InTc (space group No. 139) / r2SCAN+rVV10 / bulk modulus B: 138 GPa
SnS2 (space group No. 227) / r2SCAN+rVV10 / bulk modulus B: 47 GPa [observed: SnS2 (berndtite, P-3m1): bulk modulus 29 GPa (single crystal, linear P-V fit to 5 GPa, static compression)]
RhSi (space group No. 62) / r2SCAN meta-GGA / bulk modulus B: 212 GPa
AgMg2GaTe4 (space group I-42m) / r2SCAN meta-GGA / bulk modulus B: 41 GPa
Cu3Pd2Tb (space group No. 191) / r2SCAN meta-GGA / bulk modulus B: 136 GPa
anti-rutile Ti2N / r2SCAN meta-GGA / bulk modulus B: 217 GPa
quaternary Heusler AlCoFeV / r2SCAN meta-GGA / bulk modulus B: 181 GPa
CaCr2O(PO4)2 (space group Pnma) / r2SCAN+U / bulk modulus B: 109 GPa
CoMn3Si4 (space group No. 146) / r2SCAN meta-GGA / bulk modulus B: 187 GPa
MoRu3 (space group P63/mmc) / r2SCAN meta-GGA / bulk modulus B: 321 GPa
Ba2Mn2Bi2O (space group P63/mmc) / r2SCAN+rVV10 / bulk modulus B: 45 GPa
NbSb6O12 (space group R-3) / r2SCAN meta-GGA / bulk modulus B: 30 GPa
HgNd4S2 (space group No. 63) / r2SCAN meta-GGA / bulk modulus B: 70 GPa
Cd2Sn2SbP3 (space group C2) / r2SCAN+rVV10 / bulk modulus B: 60 GPa
Mg3Nb6O11 (space group P-3m1) / r2SCAN meta-GGA / bulk modulus B: 197 GPa
AgCa2O3 (space group No. 12) / r2SCAN meta-GGA / bulk modulus B: 108 GPa
Sn3SrSe4 (space group No. 6) / r2SCAN meta-GGA / bulk modulus B: 25 GPa
SnCdAg2Te2Se2 (space group No. 42) / r2SCAN+rVV10 / bulk modulus B: 47 GPa
K2HfTe3 (space group C2/m) / r2SCAN meta-GGA / bulk modulus B: 26 GPa
Ba3Lu2O5Te (space group P4/mmm) / r2SCAN meta-GGA / bulk modulus B: 76 GPa
CrV3C (space group No. 12) / r2SCAN meta-GGA / bulk modulus B: 183 GPa
ZrGa4C4 (space group P-3m1) / r2SCAN meta-GGA / bulk modulus B: 164 GPa
SnTl2Te5 (space group No. 140) / r2SCAN+rVV10 / bulk modulus B: 27 GPa
Ga6RhLa (space group No. 123) / r2SCAN meta-GGA / bulk modulus B: 94 GPa
Zn4Cu2Sr9O14 (space group No. 12) / r2SCAN meta-GGA / bulk modulus B: 93 GPa
Zr8N5 (space group No. 115) / r2SCAN meta-GGA / bulk modulus B: 193 GPa
HoNaSe2 (space group No. 166) / r2SCAN meta-GGA / bulk modulus B: 43 GPa
3R delafossite CuYO2 / r2SCAN meta-GGA / bulk modulus B: 128 GPa
In3AgSb2Se2 (space group No. 115) / r2SCAN+rVV10 / bulk modulus B: 49 GPa
pyrochlore FeF3 / r2SCAN+U / bulk modulus B: 59 GPa [observed: FeF3 (R-3c): bulk modulus 14 GPa (time-of-flight neutron powder diffraction to 8.28 GPa)]
SnZr2Si3 (space group No. 59) / r2SCAN meta-GGA / bulk modulus B: 112 GPa
GeSb4S7 (space group No. 164) / r2SCAN+rVV10 / bulk modulus B: 39 GPa